Simulation summary

calcium gallium arsenide (CaGa<sub>2</sub>As<sub>2</sub>) (R-3m, no. 166); DFT (PBE); density 4.609 g/cm³; mean distance to the nearest neighbour 2.615 Å; lattice constant a 4.036 Å; lattice constant c 25.23 Å; mean distance from the As site to its 3 nearest neighbours 2.552 Å; vs experimental value: CaGa2As2 (trigonal): density = 4.793 g/cm³ (200 K, calculated from X-ray cell)
Pb8S3Se5 (Pm), -1.6% biaxial strain in the (001) plane; mBJ (remark: doubtful); hole mass (harmonic mean over directions) 0.168 m_e
BaMnGe<sub>2</sub>O<sub>7</sub> (Cmcm, no. 63); PBE+U; lattice constant a 5.515 Å; lattice constant b 16.23 Å; lattice constant c 7.375 Å
BiI3 (P-3), +2.4% biaxial strain in the (0001) plane; PET-OMAD-S+D3(BJ) (machine-learned potential); energy relative to the unstrained cell 3.643 meV/atom; mean in-plane stress, positive in tension 0.558 GPa
ZrTi2N3 (I4/mmm), -2% biaxial strain in the (001) plane; r2SCAN meta-GGA; density of states within about 0.2 eV of the Fermi level 0.364 states/eV per atom; energy relative to the unstrained cell 18.18 meV/atom; mean in-plane stress, positive in tension -14.70 GPa
Ga3AlAs4 (P3m1), +2.4% uniaxial strain along [0001]; DFT-LDA; volume 22.6 Å³ per atom
calcium lead hafnium oxide (CaPbHf<sub>2</sub>O<sub>6</sub>) (Amm2, no. 38), under 2.5 GPa pressure; r2SCAN meta-GGA; volume 13.3 Å³ per atom
spinel Sn3N4 (Fd-3m); DFT (PBE) (remark: doubtful); hole mass (harmonic mean over directions) 0.818 m_e
HfPtSi2 (Pmc21), -2.4% biaxial strain in the (010) plane; r2SCAN meta-GGA; longest distance from Pt to its first shell of neighbours 2.585 Å; strain normal to the (010) plane 2.366 %
Fe-Co-Ni compound Fe<sub>14</sub>CoNi (Cmmm, no. 65); DFT (PBEsol); calculated band gap 0.00 eV
indium gallium arsenide (In<sub>2</sub>GaAs<sub>3</sub>) (P3m1, no. 156), keeping the In<sub>2</sub>GaP<sub>3</sub> lattice; DFT (PBEsol) (remark: doubtful: the gap is so narrow that the bands may be crossed or inverted); calculated band gap 0.13 eV
Ru-Rh compound Ru<sub>2</sub>Rh (Cmcm, no. 63); r2SCAN meta-GGA; longest distance from Rh to its first shell of neighbours 2.719 Å
aluminum indium tungsten oxide (Al<sub>5</sub>InWO<sub>12</sub>) (P1, no. 1), -0.5% equibiaxial strain in (001); DFT (PBE); volume 9.9 Å³ per atom
alpha-PtO2 (P-3m1); PBE0@PBE; calculated band gap 3.53 eV; vs experimental value: PtO2 (P-3m1): band gap = 1.3 eV (film, optical)
Sc3Ga2AlN6 (C2/m); PET-MAD-S 1.6 (machine-learned potential); shear modulus (Hill average) 132.0 GPa; Young's modulus (Hill average) 328.0 GPa
hafnium niobium selenide (Hf<sub>3</sub>NbSe<sub>8</sub>) (C2/m, no. 12); DFT (PBE); calculated band gap 0.00 eV
CoAgAl (I4mm); MACE-MPA-0 (machine-learned potential); shear modulus (Hill average) 51.15 GPa; Young's modulus (Hill average) 134.2 GPa; elastic constant C11 180.7 GPa; elastic constant C12 72.73 GPa; elastic constant C13 103.7 GPa; elastic constant C33 147.3 GPa
HfSiO<sub>4</sub> (hafnium silicate) (Cmmm, no. 65); r2SCAN meta-GGA; calculated smallest direct gap 2.516 eV
Sc-Hf-Al compound ScHf<sub>3</sub>Al<sub>12</sub> (P4mm, no. 99); DFT (PBE); formation energy -0.41 eV per atom
ordered HgBr<sub>0.5</sub>I<sub>0.5</sub> (I4mm, no. 107), +3% (110) biaxial strain, out-of-plane dimension fixed; PBE0@PBE; calculated band gap 3.06 eV
silver copper indium selenide (AgCuIn<sub>2</sub>Se<sub>4</sub>) (C2, no. 5); PET-OMat-S (machine-learned potential); volume 27.1 Å³ per atom
B2 PdMn (Pm-3m, no. 221); RPBE; volume 15.6 Å³ per atom; vs experimental value: volume = 15.63 Å³/atom (diffraction)
Ti-Nb-Al compound TiNbAl<sub>6</sub> (C2/m, no. 12), under 8 GPa pressure; vdW-DF; calculated band gap 0.00 eV
SnGeSi<sub>4</sub>N<sub>8</sub> (Pm, no. 6), under uniaxial strain of +1.2% in the [100] direction; DFT (PBE); lattice constant a 7.980 Å; lattice constant b 3.034 Å; lattice constant c 7.959 Å; density 4.125 g/cm³; mean distance to the nearest neighbour 1.774 Å; shortest distance from Sn to its first shell of neighbours 1.954 Å
ordered Sc<sub>0.5</sub>Al<sub>0.5</sub>N (P3m1, no. 156), under uniaxial strain of +1.2% in the [11-20] direction; vdW-DF2; energy relative to the unstrained cell 1.044 meV/atom; uniaxial stress, positive in tension 2.084 GPa
Nb (niobium); DFT (PBE); density of states within about 0.2 eV of the Fermi level 1.532 states/eV per atom; mean Fermi velocity 5.530 10⁵ m/s; shear modulus (Hill average) 31.52 GPa; Young's modulus (Hill average) 89.12 GPa; elastic constant C11 252.2 GPa; elastic constant C12 131.8 GPa; vs experimental value: shear modulus = 37.5 GPa (bcc), Young's modulus = 104 GPa (bcc), C11 = 252.7 GPa (bcc, single crystal), C12 = 132 GPa (bcc)
Ti<sub>2</sub>PtSe<sub>2</sub>Te<sub>4</sub> (P3m1, no. 156); optB88-vdW; density of states within about 0.2 eV of the Fermi level 0.455 states/eV per atom
MoCSi (I4mm, no. 107); PET-MAD-S 1.6 (machine-learned potential); formation energy 0.34 eV per atom
HSnPO<sub>3</sub>, freestanding sheet; DFT (PBEsol); hole mass (harmonic mean over directions) 1.325 m_e
magnesium aluminum nitride (Mg<sub>3</sub>Al<sub>2</sub>N<sub>4</sub>) (C2/c, no. 15), +3% equibiaxial strain in (100); DFT-LDA; calculated band gap 2.48 eV
cadmium mercury telluride (Cd<sub>5</sub>HgTe<sub>6</sub>) (P3m1, no. 156); MACE-MPA-0 (machine-learned potential); bulk modulus 33 GPa
Co-Cu-In compound CoCuIn (P3m1, no. 156); MACE-MPA-0 (machine-learned potential) (remark: without LO-TO splitting); highest zone-center phonon 195 cm⁻¹